DFT results

When the titanium copper antimonide Ti5CuSb2 in I4/mcm, #140 is calculated with r2SCAN, the ΔHf is -0.45 eV per atom.

We ran r2SCAN on intermetallic Zr6CoGa2 in P-62m, #189 and found that its density is 6.94 g/cc, its energy relative to competing phases is 11 meV/atom, its E_coh is 5.36 eV per atom and its total DOS at the Fermi energy is 0.95 per eV per atom.

We ran r2SCAN on the platinum gallium boride Pt9Ga3B4 in P-62c, #190 and found that its cell volume per atom is 13.5 Å³ per atom. Experiment gives Pt9Ga3B4 (P-62c) a volume of 13.21 Å³/atom (diffraction).

We ran r2SCAN on the calcium gallium iridium oxide Ca7GaIr16O48 in Cm, #8 and found that its magnetization M is 0.01 Bohr magnetons per atom.

When the barium magnesium oxide BaMgO2 in P3_121, #152 is calculated with r2SCAN+U ΔSCF, scaled to measurement, the estimated E_abs (Ce³⁺, lowest 4f→5d) is 3.53 eV.

We ran an optimally tuned hybrid (PBE-based, with a spin-orbit correction) on delafossite CuInO2 in R-3m and found that its min. direct gap minus Eg (optimally tuned hybrid DFT) is 0.95 eV.

When wurtzite-derived BeSiN2 is calculated with r2SCAN, the shear elastic modulus is 188 GPa and the Young's modulus is 446 GPa.

We ran r2SCANh on the barium zinc beryllium oxide Ba8Zn15BeO24 in Fmm2, #42 and found that its cell volume per atom is 13.1 Å³ per atom.

We ran r2SCAN+U on the neodymium iron oxide Nd3FeO6 in Cmc2_1, #36 (remark: 4f moments left out) and found that its magnetization M is 0.50 Bohr magnetons per atom.

When Ni on Sb's site in Sb3AsS6 in Pmc21 is calculated with r2SCAN+rVV10, against HSE06's band edges, the donor energy level below the bottom of the conduction band is 1.31 eV, the acceptor level above the VBM is 0.63 eV, the deepest defect transition level, from the nearer of the VBM and CBM is 0.63 eV, the defect PL peak position is 0.57 eV and the classical carrier capture barrier ΔEb is 0.33 eV.

When intermetallic Sc2ZrCo in Pnma, #62 is calculated with PBEsol, the ΔHf is -0.22 eV per atom.

We ran RPBE on the (114) surface plane of manganese indium silicide Mn5In2Si in I4/mmm, #139 (slab: large) and found that its RPBE ΔE_ads(*H) is -0.62 eV, its RPBE ΔE_ads(*N) is -1.12 eV and its RPBE adsorption energy of H relative to that of N is 0.50 eV.

When intermetallic Ta4NbV3 in Pmmm, #47 is calculated with r2SCAN, the shear elastic modulus is 53 GPa and the Young's modulus is 145 GPa.

We ran r2SCAN on an Ar_i center in rubidium praseodymium boride RbPrB12 in Fm-3m, #225 (remark: 4f moments left out) and found that its binding energy for single-Ar insertion is -8.07 eV, its ΔV on adding one Ar atom is 24.1 Å³ and its change in total magnetization of the cell upon insertion of one Ar atom is 0.00 Bohr magnetons.

We ran r2SCAN on intermetallic Ti15Mo in P-6m2, #187 and found that its cell volume per atom is 17.1 Å³ per atom.

We ran r2SCAN on the tungsten molybdenum sulfide W3MoS8 in P-6m2, #187 and found that its cell volume per atom is 19.1 Å³ per atom.

We ran G0W0 from r2SCAN on CdInSbTe in R3m, #160 and found that its theoretical Eg^QP (G₀W₀) is 0.80 eV.

We ran r2SCAN on an Ag2HgSiTe4(102) slab in I-42m, #121 (remark: on (102), C next to Si, H to Si and Te) and found that its r2SCAN activation energy for CH4 dissociation from the gas phase is 1.516 eV, its activation barrier Ea for CH4(ads) dissociation calculated with the r2SCAN functional is 1.60 eV and its ETS(CH4 dissociation, r²SCAN) is 1.52 eV.

We ran PBEsol, at the ground state's structure on La2SF4 in R-3m and found that its Ce(III) 5d level depth below EC (est.) is -0.05 eV.

We ran r2SCAN+rVV10 on Cu2C3S3 in P-1, #2 and found that its cell volume per atom is 14.3 Å³ per atom.

When a Ca_i center in Ga4SnSb2Te in I-42m, #121 is calculated with r2SCAN+rVV10, the ΔV on adding one Ca atom is 47.4 Å³ and the change in total magnetization of the cell upon insertion of one Ca atom is 0.00 Bohr magnetons.

We ran a learned potential, on slabs that it relaxed and DFT didn't on Cu2MgSiS4 in I-42m, #121 (face: (0 0 1)) and found that its weighted surface energy ⟨γ⟩ from the Wulff construction (slabs optimised with an ML potential, not with DFT) is 0.70 J/m^2, its fractional contribution of the dominant facet family to the Wulff surface area, using MLFF-relaxed rather than DFT-relaxed slabs is 32 %, its flatness of the equilibrium crystal shape from slabs relaxed with a machine-learning potential rather than DFT is 1.5, its Wulff shape elongation (MLIP-relaxed slabs, no DFT relaxation) is 1, its ECS sphericity from MLFF-relaxed slabs without DFT relaxation is 0.92 and its proportion of the equilibrium habit covered by {001} faces, based on MLP-relaxed slabs without DFT re-relaxation is 31.7 %.

When the (010) surface of Cu12Sb3AsS16 in Amm2 is calculated with r2SCAN, the surface energy per unit area is 0.30 J/m^2.

When the yttrium nickel silicide YNi2Si2 in I4/mmm, #139 is calculated with r2SCAN, the mean energy for a set of vacant lattice sites is 2.06 eV.